Computed values

Q: What does DFT-r2SCAN give for YNi2B2(11-1) (C2/c) (remark: on (11−1), next to Ni and Y)?
A: The r2SCAN dissociative adsorption energy of H2 (adjacent fragments) is -0.99 eV.

Q: What does r2SCAN+rVV10 give for CdSnSbAs (Cc)?
A: The K0 is 51 GPa.

As measured, ScAu2In (Fm-3m) has a volume of 18.73 Å³/atom (diffraction).
Task: estimate the DFT (LDA) result for Heusler ScAu2In (compare: mixture).
Answer: volume in the local-density approximation 18.11 Å³/atom and energy of formation ΔEf (DFT-LDA) -0.694 eV per atom

Task: estimate the r2SCAN+rVV10 result for CuCd2InSe4 (I-42m).
Answer: formation energy -0.62 eV per atom

Q: What does DFT-PBEsol give for V5SiC2 (I4/mcm)?
A: The magnetic moment is 0.00 Bohr magnetons per atom.

Q: What does DFT-HSE06 give for SiBr2F2 (C2/c)?
A: The calculated direct band gap is 6.28 eV and the calculated Eg (with SOC) is 6.14 eV.

Task: estimate the DFT-r2SCAN result for Pd8Al2Sb (C2/m).
Answer: V/N 15.3 Å³/atom

Task: estimate the DFT-r2SCAN result for CBTS(11-20) (P3_121) (remark: may be polar).
Answer: surface formation energy 0.54 J/m2

Task: estimate the revTPSS result for HfAl4C4 (P-3m1).
Answer: calculated E_gap 0.00 eV

Q: What does r2SCAN+rVV10 give for tetraphosphorus nonaoxide(0001) (R-3c)?
A: The surface formation energy is 0.28 J/m2.

Q: What does r2SCAN+U, at the ground state's structure give for La2B4O9 (P-1)?
A: The estimated energy separation from the Ce³⁺ 5d state to the conduction band minimum is 0.87 eV.

Q: What does r2SCAN+D4 give for Bi8Se9 (R-3m)?
A: The density ρ is 7.75 g/cc, the signed distance to the hull of all other phases (positive above) is 4 meV per atom and the DOS at the Fermi level is 0.04 per eV per atom.

Q: What does DFT-r2SCAN give for Cu6Ge(01-18) (R-3m)?
A: The work function φ is 4.62 eV.

Task: estimate the RPBE result for Hf4NbN5 (I4/m) (compare: mixture).
Answer: bandgap computed using the RPBE functional 0.00 eV

Task: estimate the DFT-r2SCAN result for Zr6N(01-16) (P-3m1) (remark: perhaps lowered by a distortion).
Answer: surface formation energy 1.82 J/m2

Task: estimate the DFT-r2SCAN result for TiV8W3(11-20) (P3m1).
Answer: surface formation energy 3.12 J/m2